First-principles data

compound & symmetry & theory & result & measured \\
\hline
ZrCo & Pnma & DFT-r2SCAN & volume 16.3 Å³/atom & ZrCo (Pm-3m): volume = 16.29 Å³/atom (diffraction) \\
triclinic C$_{26}$H$_{22}$CuN$_{4}$O$_{10}$ & P$\bar{1}$ & r2SCAN+rVV10 & nearest neighbours (Cu–O) 1.99 Å & - \\
orthorhombic ScCuP$_{2}$ & Fmm2 & DFT-r2SCAN & field gradient Vzz (Sc) 1.77 ×10²¹ V/m²; field gradient's asymmetry (Sc) 0.09; quadrupole coupling size (Sc) 9.42 MHz; highest NQR line (Sc) 2.02 MHz; field gradient Vzz (Cu) 0.93 ×10²¹ V/m²; field gradient's asymmetry (Cu) 0.07 & - \\
orthorhombic Bi$_{2}$PaMoO$_{8}$ & Cmmm & DFT-r2SCAN & electron effective mass 0.72 m_e & - \\
monoclinic VS$_{2}$ & C2/m & r2SCAN+rVV10 & magnetic moment 0.33 μB/atom & - \\
tetragonal Sc$_{2}$CuAl & P4/mmm & DFT-r2SCAN & states at the Fermi level 0.63 per eV per atom & - \\
orthorhombic La$_{3}$Pt$_{3}$Si$_{7}$ & Amm2 & DFT-r2SCAN & absorption of a small sphere in water (400 to 700 nm) 15 μm²/μm³; absorption of a small sphere in water (700 to 1350 nm) 5.5 μm²/μm³ & - \\
orthorhombic TiWB & Fmmm & DFT-r2SCAN & field gradient Vzz (Ti) 1.79 ×10²¹ V/m²; field gradient's asymmetry (Ti) 0.07; quadrupole coupling size (Ti) 10.7 MHz; highest NQR line (Ti) 2.29 MHz; field gradient Vzz (W) -3.64 ×10²¹ V/m²; field gradient's asymmetry (W) 0.17 & - \\